crystal & symmetry & case & functional & result & expt. \\
\hline
Zn2Cd4S3Te3 & Cm & +1% equibiaxial strain in (001), other strain components zero & GW (G0W0@r2SCAN) & computed min. direct gap 1.130 eV & - \\
Au3CuRb4O8 & Cm & P = 2 GPa & GLLB-SC & computed min. direct gap 1.676 eV & - \\
Sc2C3N6 & R-3c & P = 5 GPa & M06-HF & computed min. direct gap 10.71 eV & - \\
InAlGa4N6 & Cmmm & uniaxial [001] strain of -1.6% & GW (G0W0@r2SCAN) & computed min. direct gap 2.400 eV & - \\
MgZn5Se2Te4 & P3m1 & -2.4% biaxial strain in the (0001) plane & DD-RSH-CAM & computed min. direct gap 1.818 eV & - \\
carbon ditelluride & P4_2/mnm & P = 3 GPa & rVV10 & computed min. direct gap 0.443 eV & - \\
Ca3GeO & Imma & +2% uniaxial strain along [100] & hybrid DFT (HSE06) & computed min. direct gap 0.542 eV; elastic strain energy 3.169 meV per atom; uniaxial normal stress (compression negative) 2.384 GPa & Ca3GeO (Imma): optical gap 0.8 eV (from a Tauc plot for a direct gap, at room temperature, by diffuse reflectance, on a pressed powder) \\
C6F4I2 & P2_1/c & - & HSE06+D3(BJ) & computed min. direct gap 4.033 eV; hole effective mass (harmonic mean over directions) 1.785 m_e & - \\
C2H6Hg & P2_1/c & P = 0.5 GPa & r2SCAN+rVV10 & computed min. direct gap 4.612 eV & - \\
YAP (yttrium orthoaluminate) & - & - & r2SCAN0 & computed min. direct gap 8.675 eV & - \\
cubic perovskite potassium niobate & - & uniaxial [001] strain of +3% & hybrid DFT (HSE06) & computed min. direct gap 3.459 eV; median optical excitation energy 7.077 eV; elastic strain energy 12.95 meV per atom; uniaxial normal stress (compression negative) 10.57 GPa & - \\
Sr5CaO6 & C2/m & -3% biaxial strain in the (010) plane & hybrid DFT (HSE06) & computed min. direct gap 4.806 eV; elastic strain energy 20.51 meV per atom; average in-plane stress (σxx + σyy)/2 (tensile > 0) -6.508 GPa & - \\